{"compound": "In6C3N2", "space_group": "R-3m", "method": "r2SCAN", "bulk modulus [GPa]": 114}
{"compound": "Zn5MgSe6", "space_group": "P3m1", "system": "lattice fixed to that of MgZn5S6", "method": "PBEsol", "mean electronic relative permittivity": 6.749, "long-wavelength refractive index (mean over directions)": 2.598}
{"compound": "Ta5W4", "space_group": "P-3m1", "method": "PET-OMat-S (machine-learned potential)", "formation energy [eV/atom]": -0.09}
{"compound": "NiCoHfSi2", "space_group": "Cccm", "system": "+1.2% biaxial strain parallel to (001)", "method": "PBEsol", "density of states within about 0.2 eV of the Fermi level [states/eV per atom]": 0.594, "energy relative to the unstrained cell [meV/atom]": 4.488, "mean in-plane stress, positive in tension [GPa]": 4.645}
{"compound": "Al2AuPd", "space_group": "P-3m1", "method": "TM", "volume [Å³/atom]": 17.2}
{"compound": "MnP-type zirconium monotelluride", "system": "[010]–[001] shear strain: +4.5%", "method": "PET-MAD-S 1.6 (machine-learned potential)", "energy relative to the unstrained cell [meV/atom]": 5.974, "shear stress [GPa]": 1.705}
{"compound": "ZnIr3Cr2", "space_group": "P4/mmm", "method": "PBEsol", "formation energy [eV/atom]": -0.21}
{"compound": "Ir5Ta", "space_group": "C2/m", "system": "lattice fixed to that of TaPt5", "method": "r2SCAN", "computed band gap [eV]": 0.00}
{"compound": "SnAl5Pd3Ru3", "space_group": "Cmm2", "method": "SCAN", "density of states within about 0.4 eV of the Fermi level [states/eV per atom]": 0.217}
{"compound": "RaBi2O6", "space_group": "P-31m", "method": "MS-PBEl", "volume [Å³/atom]": 18.7}
{"compound": "Zr5C4", "space_group": "R-3m", "method": "MACE-MPA-0 (machine-learned potential)", "volume [Å³/atom]": 14.6}
{"compound": "indium gallium zinc oxide", "space_group": "R3m", "system": "-3% biaxial strain parallel to (11-20)", "method": "GAM", "mean electron effective mass [m_e]": 0.20, "experimental value": "unstrained InGaZnO4 (amorphous): electron mass = 0.34 m_e"}
{"compound": "NiTi3Te6", "space_group": "R-3", "method": "LDA", "formation energy [eV/atom]": -0.65}
{"compound": "Cu2TlCsBr4", "space_group": "I222", "system": "lattice fixed to that of CsTlCu2Cl4", "method": "r2SCAN", "hole mass (harmonic mean over directions) [m_e]": 2.202}
{"compound": "Bi2OS2", "space_group": "P4/nmm", "system": "-2.25% biaxial strain parallel to (001)", "method": "HSE06+D3", "lattice constant a [Å]": 3.841, "lattice constant c [Å]": 14.25, "density [g/cm³]": 7.866, "mean distance to the nearest neighbour [Å]": 2.473, "shortest distance from O to its first shell of neighbours [Å]": 2.307, "longest distance from O to its first shell of neighbours [Å]": 2.307, "experimental value": "unstrained Bi2OS2 (tetragonal layered, CeOBiS2 type, P4/nmm): a = 3.961, c = 13.802 Å (300 K, synchrotron powder XRD)"}
{"compound": "Pb2Nb3Ti3", "space_group": "R32", "system": "lattice fixed to that of Ti3Nb3Pt2", "method": "PBEsol", "density of states within about 0.2 eV of the Fermi level [states/eV per atom]": 1.396}
{"compound": "RhZnF6", "space_group": "P3", "method": "SevenNet-0 (machine-learned potential)", "volume [Å³/atom]": 13.4}
{"compound": "CuAg8", "space_group": "P-3m1", "method": "GFN1-xTB (tight binding)", "bulk modulus [GPa]": 110}
{"compound": "TiWSSe3", "space_group": "C2/m", "method": "rev-vdW-DF2", "formation energy [eV/atom]": -0.81}
{"compound": "Ta5Zr2", "space_group": "I4/mmm", "method": "r2SCAN", "density of states within about 0.2 eV of the Fermi level [states/eV per atom]": 1.309}
{"compound": "AlCu4", "space_group": "R-3m", "system": "[0001]–[11-20] shear strain: +5.4%", "method": "PBEsol", "mean distance to the nearest neighbour [Å]": 2.474, "shortest distance from Cu to its first shell of neighbours [Å]": 2.459, "longest distance from Cu to its first shell of neighbours [Å]": 2.629}
{"compound": "Mg2LuSbO6", "space_group": "C2/m", "method": "MACE-MPA-0 (machine-learned potential)", "remark": "without LO-TO splitting", "highest zone-center phonon frequency [cm-1]": 723}
{"compound": "CaIrO3-type Al2O3", "space_group": "Cmcm", "system": "at 4.5 GPa", "method": "PBEsol", "hole mass (harmonic mean over directions) [m_e]": 1.040}
{"compound": "Au4In3Sn2Sb", "space_group": "P3m1", "method": "PBEsol", "density of states within about 0.2 eV of the Fermi level [states/eV per atom]": 0.350}